{"compound": "Sr3Mn2O7", "space_group": "I4/mmm", "method": "PBEsol+DMFT at 600 K, paramagnetic", "largest instantaneous local moment along one axis by DMFT [μB]": 3.14, "paramagnet's largest lasting local moment along one axis by DMFT [μB]": 2.9, "gap of the paramagnet by DMFT [eV]": 0.9}
{"compound": "double perovskite Ba2CoWO6", "method": "PBEsol+DMFT at 600 K, paramagnetic", "largest instantaneous local moment along one axis by DMFT [μB]": 2.90, "paramagnet's largest lasting local moment along one axis by DMFT [μB]": 2.9, "gap of the paramagnet by DMFT [eV]": 2.4, "experiment": "optical gap = 2.6 eV (single crystal, surface photovoltage at room temperature)"}
{"compound": "Ca2MnO3", "space_group": "Pmmn", "method": "PBEsol+DMFT at 600 K, paramagnetic", "largest instantaneous local moment along one axis by DMFT [μB]": 4.87, "paramagnet's largest lasting local moment along one axis by DMFT [μB]": 4.9, "gap of the paramagnet by DMFT [eV]": 4.5}
{"compound": "KVCl3", "space_group": "P63/mmc", "method": "PBEsol+DMFT at 600 K, paramagnetic", "largest instantaneous local moment along one axis by DMFT [μB]": 3.01, "paramagnet's largest lasting local moment along one axis by DMFT [μB]": 2.9, "gap of the paramagnet by DMFT [eV]": 2.7}
{"compound": "Ca2MnTaO6", "space_group": "P21/m", "method": "PBEsol+DMFT at 600 K, paramagnetic", "largest instantaneous local moment along one axis by DMFT [μB]": 3.99, "paramagnet's largest lasting local moment along one axis by DMFT [μB]": 3.9, "gap of the paramagnet by DMFT [eV]": 1.5}
{"compound": "wurtzite MnO", "space_group": "P63mc", "method": "PBEsol+DMFT at 600 K, paramagnetic", "largest instantaneous local moment along one axis by DMFT [μB]": 4.83, "paramagnet's largest lasting local moment along one axis by DMFT [μB]": 4.8, "gap of the paramagnet by DMFT [eV]": 2.3, "experiment": "MnO (Fm-3m): band gap = 3.6 eV (298 K)"}
{"compound": "CaFe2O4", "space_group": "Cmcm", "method": "PBEsol+DMFT at 600 K, paramagnetic", "largest instantaneous local moment along one axis by DMFT [μB]": 4.74, "paramagnet's largest lasting local moment along one axis by DMFT [μB]": 4.7, "gap of the paramagnet by DMFT [eV]": 3.6, "experiment": "CaFe2O4 (orthorhombic, Pnma): band gap = 1.9 eV"}
{"compound": "Sr2PbO4-type Mn2GeO4", "method": "PBEsol+DMFT at 600 K, paramagnetic", "largest instantaneous local moment along one axis by DMFT [μB]": 4.86, "paramagnet's largest lasting local moment along one axis by DMFT [μB]": 4.8, "gap of the paramagnet by DMFT [eV]": 3.1}
{"compound": "Mn3Ti3O8", "space_group": "P2221", "method": "PBEsol+DMFT at 600 K, paramagnetic", "largest instantaneous local moment along one axis by DMFT [μB]": 4.84, "paramagnet's largest lasting local moment along one axis by DMFT [μB]": 4.8, "gap of the paramagnet by DMFT [eV]": 0.9}
{"compound": "BaCo3V2O8(OH)2", "space_group": "R-3m", "method": "PBEsol+DMFT at 600 K, paramagnetic", "largest instantaneous local moment along one axis by DMFT [μB]": 2.87, "paramagnet's largest lasting local moment along one axis by DMFT [μB]": 2.8, "gap of the paramagnet by DMFT [eV]": 2.5}
{"compound": "BaFe2O4", "space_group": "Cmc21", "method": "PBEsol+DMFT at 600 K, paramagnetic", "largest instantaneous local moment along one axis by DMFT [μB]": 4.67, "paramagnet's largest lasting local moment along one axis by DMFT [μB]": 4.6, "gap of the paramagnet by DMFT [eV]": 4.0}
{"compound": "Li2FeBr4", "space_group": "Cmmm", "method": "PBEsol+DMFT at 600 K, paramagnetic", "largest instantaneous local moment along one axis by DMFT [μB]": 3.88, "paramagnet's largest lasting local moment along one axis by DMFT [μB]": 3.9, "gap of the paramagnet by DMFT [eV]": 3.0}
{"compound": "MnNbCl6", "space_group": "C2/c", "method": "PBEsol+DMFT at 600 K, paramagnetic", "largest instantaneous local moment along one axis by DMFT [μB]": 4.85, "paramagnet's largest lasting local moment along one axis by DMFT [μB]": 4.8}
{"compound": "FeNbO4", "space_group": "C2/m", "method": "PBEsol+DMFT at 600 K, paramagnetic", "largest instantaneous local moment along one axis by DMFT [μB]": 4.72, "paramagnet's largest lasting local moment along one axis by DMFT [μB]": 4.7, "gap of the paramagnet by DMFT [eV]": 2.5, "experiment": "FeNbO4 (alloy, Pbcn): band gap = 2.08 eV (photoelectrochemical spectral response)"}
{"compound": "BaMn2O3", "space_group": "Immm", "method": "PBEsol+DMFT at 600 K, paramagnetic", "largest instantaneous local moment along one axis by DMFT [μB]": 4.83, "paramagnet's largest lasting local moment along one axis by DMFT [μB]": 4.8, "gap of the paramagnet by DMFT [eV]": 2.7}
{"compound": "MnSiO3", "space_group": "C2/c", "method": "PBEsol+DMFT at 600 K, paramagnetic", "largest instantaneous local moment along one axis by DMFT [μB]": 4.88, "paramagnet's largest lasting local moment along one axis by DMFT [μB]": 4.9, "gap of the paramagnet by DMFT [eV]": 4.5}
{"compound": "MnGeO3", "space_group": "Pmma", "method": "PBEsol+DMFT at 600 K, paramagnetic", "largest instantaneous local moment along one axis by DMFT [μB]": 4.84, "paramagnet's largest lasting local moment along one axis by DMFT [μB]": 4.8, "gap of the paramagnet by DMFT [eV]": 3.2}
{"compound": "Mn4O7", "space_group": "P-1", "method": "PBEsol+DMFT at 600 K, paramagnetic", "largest instantaneous local moment along one axis by DMFT [μB]": 3.96, "paramagnet's largest lasting local moment along one axis by DMFT [μB]": 3.9, "gap of the paramagnet by DMFT [eV]": 1.5}
{"compound": "Li2FeO3", "space_group": "P-1", "method": "PBEsol+DMFT at 600 K, paramagnetic", "largest instantaneous local moment along one axis by DMFT [μB]": 3.92, "paramagnet's largest lasting local moment along one axis by DMFT [μB]": 3.8, "gap of the paramagnet by DMFT [eV]": 0.8}
{"compound": "CsSmMnSe3", "space_group": "Cmcm", "method": "PBEsol+DMFT at 600 K, paramagnetic", "remark": "4f moments left out; 4f levels left out", "largest instantaneous local moment along one axis by DMFT [μB]": 4.74, "paramagnet's largest lasting local moment along one axis by DMFT [μB]": 4.7, "gap of the paramagnet by DMFT [eV]": 2.4}
{"compound": "ilmenite-type NiTiO3", "method": "PBEsol+DMFT at 600 K, paramagnetic", "largest instantaneous local moment along one axis by DMFT [μB]": 1.90, "paramagnet's largest lasting local moment along one axis by DMFT [μB]": 1.9, "gap of the paramagnet by DMFT [eV]": 3.3}
{"compound": "Bi3Mn2Sb3O14", "space_group": "R-3m", "method": "PBEsol+DMFT at 600 K, paramagnetic", "largest instantaneous local moment along one axis by DMFT [μB]": 4.87, "paramagnet's largest lasting local moment along one axis by DMFT [μB]": 4.9, "gap of the paramagnet by DMFT [eV]": 2.6}
{"compound": "MgMnVTe3", "space_group": "P-6m2", "method": "PBEsol+DMFT at 600 K, paramagnetic", "largest instantaneous local moment along one axis by DMFT [μB]": 4.79, "paramagnet's largest lasting local moment along one axis by DMFT [μB]": 4.8, "gap of the paramagnet by DMFT [eV]": 0.7}
{"compound": "Ba2La2Mn4O11", "space_group": "Cmmm", "method": "PBEsol+DMFT at 600 K, paramagnetic", "largest instantaneous local moment along one axis by DMFT [μB]": 3.97, "paramagnet's largest lasting local moment along one axis by DMFT [μB]": 3.9, "gap of the paramagnet by DMFT [eV]": 1.1}